According to r2SCAN, FeGa$_2$N$_3$ [I$\bar{4}$m2] has a modulus of elasticity in shear of 93 GPa and a Young's modulus E of 239 GPa.

According to HSE06, Sn$_5$TeS$_4$ [Pnma] has a calculated smallest direct gap of 1.36 eV.

At the ensemble Monte Carlo (on r2SCAN's valleys corrected by HSE06) level, CaIn$_2$P$_2$ [P6$_3$/mmc] shows an electron v$_d$ (100 kV/cm) of 0.90 10⁷ cm/s.

At the r2SCAN+rVV10 level, CsGaTe$_2$ [C2/c] shows a formation enthalpy of -0.9 eV/atom.

At the r2SCAN level, the (01-12) surface of Mo2O3 [R-3c] shows a surface energy of 1.9 J m-2.

According to r2SCAN+DMFT at 600 K with a fixed double counting, paramagnetic, with an assumed rate for phonons, iron cobalt germanide (FeCoGe₄) [#65] (remark: with mostly assumed scattering) has an electrical resistivity at 600 K from dynamical mean-field theory of 199 μΩ-cm and a S(600 K) from paramagnetic DMFT of -65 uV/K.

According to HSE06, Ba$_2$CdTe$_3$ [Pnma] has a calculated bandgap energy of 2.2 eV.

At the r2SCAN level, CaAlN [P4/nmm] shows a width of the photon-energy range with indefinite permittivity of 1.51 eV, a C* of 16, a L* value of 60, an a* of 16, a CIE 1976 colour parameter b* of -2 and a minimum plasma frequency over polarization directions of 1.15 eV.

At the r2SCAN level, BeAs [I4/mmm] shows a crystal density of 3.88 g/cm³, a formation energy ΔE$_{cp}$ relative to the most competing phases of 125 meV per atom, a cohesive energy (E$_{coh}$) of 3.41 eV/atom and a density of states at the Fermi level of 0.11 per eV per atom.

At the r2SCAN+rVV10 with independent particles and HSE06's gap, at long wavelengths level, Dy$_6$H$_8$S$_5$ [R$\bar{3}$m] shows an independent-particle birefringence Δn in the long-wavelength limit of 0.114 and a zero-frequency IPA refractive index n(0) of 2.61.

According to r2SCAN, tantalum niobium molybdenum silicide (TaNbMoSi₆) [#151] has a crystal density of 7.05 g/cm³, a formation energy ΔE$_{cp}$ relative to the most competing phases of 31 meV per atom, a cohesive energy (E$_{coh}$) of 5.78 eV/atom and a density of states at the Fermi level of 0.32 per eV per atom.

At the Boltzmann equation in PET-MAD, on a structure that the potential relaxed and DFT didn't level, brownmillerite Sr$_2$ScGaO$_5$ (temperature: 300) shows a ratio of coherences' conductivity κ$_C$ to total lattice thermal conductivity at 300 K (Boltzmann equation, machine-learned force field) of 20.51 %, a Γ$_{4ph}$/Γ$_{total}$ of heat-carrying modes (300 K, BTE, ML potential) of 9.7 %, a phonon mean free path at which the normalized cumulative κ$_L$ reaches 0.5 (BTE with an MLFF, T = 300 K) of 16.9 nm, a lattice thermal conductivity along the a axis at 300 K from the Boltzmann transport equation with a machine learning interatomic potential of 2.59 W/m·K, a lattice thermal conductivity κ$_b$ at 300 K from BTE calculations with an ML potential of 2.93 W/m·K and a κ$_L$ along c at 300 K (MLIP-BTE) of 2.96 W/m·K.

At the r2SCAN+rVV10 level, CsBaAsSe$_4$ [Pnma] shows a volume of 34 A^3/atom.

At the r2SCAN0 level, Rb$_3$Ba$_2$WReSiO$_{12}$ [P$\bar{1}$] shows an ε(0) of 6.

At the r2SCAN level, MnCu$_7$ [Fm$\bar{3}$m] shows a volume of 12 A^3/atom.

According to HSE06, SrSe3 [Pca21] has a calculated smallest direct gap of 1.41 eV.

According to r2SCAN+U, NiPd$_4$O$_5$ [Cccm] has a magnetization M of 0.0 μB/atom.

According to r2SCAN with independent particles and HSE06's gap, at long wavelengths, Cd2Nb2O7 [Fd-3m] (gap: HSE06, wavelength: 589, thickness: 500) has a zero-frequency IPA refractive index n(0) of 2.27 and an independent-particle birefringence Δn in the long-wavelength limit of 0.000.

According to HSE06, Hf(CN2)2 [Pbcn] has a calculated smallest direct gap of 4.14 eV.

According to r2SCAN, IrSi$_3$As$_3$ [Cm] has a modulus of elasticity in shear of 84 GPa and a Young's modulus E of 204 GPa.

According to PBEsol, Cr$_6$AlSi$_2$B$_6$ [Cmmm] has a formation energy ΔE$_{cp}$ relative to the most competing phases of 20 meV per atom.

At the r2SCANh level, rhombohedral LaWN$_3$ shows a calculated smallest direct gap of 2.31 eV, a calculated SOC-corrected band gap of 1.99 eV, a crystal density of 9.38 g/cm³ and a formation energy ΔE$_{cp}$ relative to the most competing phases of -86 meV per atom. As measured, it has a smallest direct gap of 2.2 eV (powder) and a band gap of 1.2 eV (powder).

According to PBEsol, Na$_3$C$_6$S [P2$_1$/m] has a crystal density of 2.28 g/cm³ and a density of states at the Fermi level of 0.17 per eV per atom.

At the optB86b-vdW level, PbC2NH8I2Br [P1] shows a crystal density of 3.94 g/cm³ and a formation energy ΔE$_{cp}$ relative to the most competing phases of 48 meV per atom.